The (100) surface plane of Sr2NiH5 in No. 107 (5.2 Å slab) was studied in HSE, where its calculated energy gap equals 0.00 eV.
Within r²SCAN, a neutral Te monovacancy (next to 3 Be and 1 Hg) in Be3HgZn2Te6 in No. 156 (supercell of 36 atoms) is found to have an avg. 1NN radial relaxation around the defect (+ outward, − inward) of -0.397 Å and a displacement d_max of the most displaced host atom of 2.821 Å.
A Pb-for-Sn substitution in Zr5Sn3C in No. 193 (1/12 substitution) was studied in PET-MAD-S 1.6 (machine-learned potential), where its energy of substitution equals 0.65 eV.
CaZrSi2O7 in C2 was studied in GGA-PBEsol, where its volume per atom equals 12.4 Å^3/atom. Experiment gives CaZrSi2O7 (C2) a volume of 12.38 Å³/atom (diffraction).
Within r²SCAN+D3(BJ)-ATM, the neutral Ag self-interstitial in AgNCO in No. 63 (32-atom supercell, referenced to the pure elements) is found to have a formation enthalpy of 2.07 eV.
The (11-20) surface plane of Pt2PdNi3 in No. 156 (8.0 Å slab) was studied in GGA-PBEsol, where its E_surf equals 2.27 J/m².
Within HISS, the (010) surface plane of iridium diphosphide in No. 14 (5.8 Å slab) is found to have a calculated energy gap of 1.12 eV. Measurements on bulk IrP2 (arsenopyrite, P21/c) find an optical gap of 1.1 eV (single crystal, 295 K, contains 0.24 wt% Sn and 0.006 wt% Cu, optical absorption).
ordered Co3Al1.5Ga2.5 in No. 6 was studied in N12 (remark: doubtful: it includes the strain energy of another functional's geometry), where its formation energy per atom equals -0.49 eV/atom.
The (100) surface of SrYAgSe3 in P21/m (8.0 Å film) was studied in GGA-PBEsol, where its conduction band minimum below the vacuum level equals 4.17 eV.
Within GGA-PBEsol, a Mn-for-Pt substitution in L12 TiPt3 (1/24 substitution) (remark: doubtful) is found to have a cell spin magnetic moment of 1.901 μ_B.
Within AM05, a S-for-As substitution in CuGa3As2Te2 in No. 115 (1/8 substitution) is found to have a calculated HOMO-LUMO gap of 0.000 eV.
CdZn2O3 in Cc was studied in GGA-PBEsol, where its calculated HOMO-LUMO gap equals 0.097 eV.
A neutral Pd monovacancy (next to 8 Pd and 4 Ta) in TaPd6Bi in No. 123 (supercell of 32 atoms) was studied in HSE, where its density of states within about 0.4 eV of the Fermi energy equals 0.445 states/eV per atom.
Within r²SCAN, the (010) surface plane of Zr2CrN3 in No. 71 (9.0 Å slab) is found to have a mean nearest-neighbor separation of 2.157 Å, a z_max − z_min of the slab's atomic positions of 6.940 Å and a shortest nearest-neighbor distance of 2.100 Å.
Within HSE06@PBE, a sheet of ordered Hf0.5Zr0.5S0.5Se1.5 in No. 8 (1-layer slab) is found to have a calculated minimum vertical band gap of 1.522 eV.
The (100) surface plane of Mn2Ga5 in No. 127 (8.7 Å slab) was studied in r²SCAN+rVV10, where its density of states within about 0.2 eV of the Fermi energy equals 0.425 states/eV per atom, its near-EF spin polarization equals -16.18 % and its maximum spin magnetic moment on a single atom equals 3.780 μ_B.
A neutral P monovacancy in SrCuP in No. 187 (24-atom supercell, referenced to the pure elements) was studied in r²SCAN+SOC, where its formation enthalpy equals 3.77 eV.
Within r²SCAN, the (11-20) surface plane of TiVN in No. 156 (7.2 Å slab) (remark: doubtful) is found to have a WF of 3.25 eV.
Within r²SCAN+rVV10, a neutral Cu monovacancy in Ag7Cu in No. 139 (32-atom simulation cell, Ag-rich chemical potentials) is found to have a formation enthalpy of 0.94 eV.
Within vdW-DF-C09, a Hf-for-Nb substitution in Mg2ScNbO6 in No. 146 (1/4 substitution) is found to have a cell spin magnetic moment of 1 μ_B and a maximum spin magnetic moment on a single atom of 0.149 μ_B.
Within HSE, the (11-20) surface plane of BaRh2Sb in No. 166 (9.0 Å slab) (remark: doubtful) is found to have a conduction band minimum below the vacuum level of 3.03 eV.
Within PET-MAD-S 1.6 (machine-learned potential), 4H-germanium in No. 194 is found to have a volume per atom of 23.0 Å^3/atom. As measured, Ge (Fd-3m) has a volume of 22.64 Å³/atom (298 K, diffraction).
The (010) surface of Ba2SbSnP in P21/m (9.2 Å film) was studied in HSE, where its E_surf equals 0.45 J/m².
Within DFT-LDA, the (10-10) surface of Mg3IrCu2 in P-3m1 (7.6 Å film) is found to have a WF of 3.61 eV.
Within r²SCAN, Mg5Pd in No. 123 is found to have a formation energy per atom of -0.25 eV/atom.
Ti4CoCu3 in P4mm was studied in SG4, where its density of states within about 0.4 eV of the Fermi energy equals 0.925 states/eV per atom.
Within MS-PBEl, the (110) surface plane of Hf2ZnIn in No. 123 (8.5 Å slab) is found to have a WF of 3.83 eV.
The (100) surface plane of CrFeCo2 in No. 119 (5.2 Å slab) was studied in GGA-PBEsol (remark: doubtful), where its mean nearest-neighbor separation equals 2.412 Å, its z_max − z_min of the slab's atomic positions equals 3.467 Å and its shortest nearest-neighbor distance equals 2.381 Å.
Within GGA-PBEsol, the (001) surface plane of Sc6Ru5Sn in No. 71 (20.3 Å slab) is found to have a calculated energy gap of 0.00 eV.
Within r²SCAN+SOC, Ni3Cu3Al2 in R3m is found to have a density of states within about 0.4 eV of the Fermi energy of 0.517 states/eV per atom.
A Hf-for-La substitution in double perovskite lanthanum zinc titanate (1/8 substitution) was studied in r²SCAN, where its cell spin magnetic moment equals 1 μ_B and its maximum spin magnetic moment on a single atom equals 0.625 μ_B.
Within HSEsol, TaNi3 in No. 194 is found to have a density of states within about 0.4 eV of the Fermi energy of 0.303 states/eV per atom.